Computed values

WC run on HgGa2Se4 (space group No. 82), lattice fixed to that of HgGa2S4 finished: computed direct gap Eg,dir = 1.073 eV [experiment: unstrained HgGa2Se4 (thiogallate, I-4): smallest direct gap = 1.95 eV (300 K, optical)]
revPBE run on AlB2N3 (space group No. 119) finished: computed direct gap Eg,dir = 3.612 eV
GW (G0W0 from PBE) run on ZrO2 (space group P42/nmc) finished: computed direct gap Eg,dir = 5.680 eV [experiment: ZrO2 (tetragonal, P42/nmc): smallest direct gap = 5.87 eV (film, nanostructure, 5 nm layers in Al2O3 nanolaminate, Al2O3 absorption subtracted, optical transmission and reflection)]
PBE0@PBE run on ordered Mg0.5Zn0.5O (space group No. 115), (100) plane strained biaxially by +2%, remaining dimensions unchanged finished: computed direct gap Eg,dir = 4.277 eV [experiment: Mg0.5Zn0.5O (alloy, P63mc): band gap = 4.5 eV (film)]
HSE06@PBE run on K4ZnAs2 (space group No. 166), 1 GPa finished: computed direct gap Eg,dir = 1.541 eV
GW (G0W0 from PBE) run on B2PSb (space group R3m), +2% biaxial strain in the (0001) plane finished: computed direct gap Eg,dir = 1.877 eV
rSCAN run on HfSiC2 (space group No. 160), [0001] axis strained uniaxially by +1% finished: computed direct gap Eg,dir = 1.549 eV
PBEsol0 run on cubic HgTe (space group No. 216), 2 GPa finished: computed direct gap Eg,dir = 0.513 eV [experiment: HgTe (zincblende, F-43m) at ambient pressure: band gap = 0.0 eV (298 K, zero-gap, direct)]
GW (G0W0 from PBE) run on zinc-blende AlAs, 8 GPa finished: computed direct gap Eg,dir = 3.798 eV [experiment: AlAs (zincblende, F-43m) at ambient pressure: smallest direct gap = 3.14 eV (300 K, transmission)]
GW (G0W0 from PBE) run on ordered Ge0.5Si0.5C (space group No. 115), [001] axis strained uniaxially by +1% finished: computed direct gap Eg,dir = 2.610 eV
DFT (PBEsol) run on c-BAs, +1.5% (001) biaxial strain finished: computed direct gap Eg,dir = 2.977 eV [experiment: unstrained BAs (zinc blende, F-43m): smallest direct gap = 4.12 eV (300 K, spectroscopic ellipsometry)]
HSE06@PBE run on wurtzite ZnS (space group No. 186), +1.5% (0001) biaxial strain finished: computed direct gap Eg,dir = 3.402 eV [experiment: unstrained ZnS (2H, P63mc): band gap = 3.91 eV (2 K, gap at Gamma)]
LAK run on ordered Sc0.5Al0.5N (space group No. 156), (0001) plane strained biaxially by -4.5%, remaining dimensions unchanged finished: computed direct gap Eg,dir = 3.439 eV
r2SCAN meta-GGA run on cuprite (Cu2O), 15 GPa finished: computed direct gap Eg,dir = 1.010 eV [experiment: Cu2O (cuprite, cubic Pn-3m) at ambient pressure: optical gap = 2.0 eV (single crystal, 300 K, Cu K-edge RIXS)]
PBE0@PBE run on SnHfO4 (space group No. 65), lattice fixed to that of SnGeO4 finished: computed direct gap Eg,dir = 5.930 eV
PBE0@PBE run on BeCdSSe (space group No. 156), -2.25% (0001) biaxial strain finished: computed direct gap Eg,dir = 2.369 eV
HSE06@PBE run on sphalerite ZnTe, 3 GPa finished: computed direct gap Eg,dir = 2.501 eV [experiment: ZnTe (F-43m) at ambient pressure: band gap = 2.26 eV (298 K)]
DFT-LDA run on AlBP2 (space group No. 156), +0.5% (11-20) biaxial strain finished: computed direct gap Eg,dir = 1.199 eV
HSE06 hybrid DFT run on arsenopyrite-type RuAsS finished: computed direct gap Eg,dir = 2.028 eV
DFT (PBEsol) run on magnesite (MgCO3) (space group No. 167), +0.5% (0001) biaxial strain finished: computed direct gap Eg,dir = 5.586 eV
HSE06 hybrid DFT run on Ba2CuO2I (space group No. 166) finished: computed direct gap Eg,dir = 3.759 eV
HSE06@PBE run on O3-NaRhO2 (space group No. 166), -1.5% (0001) biaxial strain finished: computed direct gap Eg,dir = 3.286 eV [experiment: unstrained NaRhO2 (R-3m): band gap = 1.8 eV (298 K, UV-vis diffuse reflectance)]
DFT (PBEsol) run on CaSiO3 (space group No. 167) finished: computed direct gap Eg,dir = 3.768 eV
PBE0@PBE run on CaSb2O6 (space group No. 162), lattice fixed to that of PbSb2O6 finished: computed direct gap Eg,dir = 5.401 eV
HSE06@PBE run on RbO3Br (space group No. 160), (0001) plane strained biaxially by +1%, remaining dimensions unchanged finished: computed direct gap Eg,dir = 5.334 eV
r2SCAN meta-GGA run on CdS (space group No. 194) finished: computed direct gap Eg,dir = 1.160 eV [experiment: CdS (greenockite, P63mc): band gap = 2.4 eV]
DFT (PBE) run on InAlPAs (space group No. 156), -1.2% (0001) biaxial strain finished: computed direct gap Eg,dir = 1.282 eV
DFT (PBEsol) run on 3C-SiC (space group No. 216), +1% (001) biaxial strain finished: computed direct gap Eg,dir = 4.408 eV [experiment: unstrained SiC (3C, F-43m): smallest direct gap = 6.0 eV (298 K)]
DFT (PBEsol) run on zinc-blende BP, +2.4% (001) biaxial strain finished: computed direct gap Eg,dir = 2.986 eV [experiment: BP (F-43m): smallest direct gap = 4.25 eV (film, photo- and electroreflectance)]
rSCAN run on ZrSiC2 (space group P3m1), +1.2% uniaxial strain along [11-20] finished: computed direct gap Eg,dir = 1.174 eV
optB88-vdW run on Sc2GaN3 (space group No. 164) finished: computed direct gap Eg,dir = 2.026 eV
DFT (PBE) run on MgS (space group No. 225), lattice fixed to that of MgSe finished: computed direct gap Eg,dir = 2.725 eV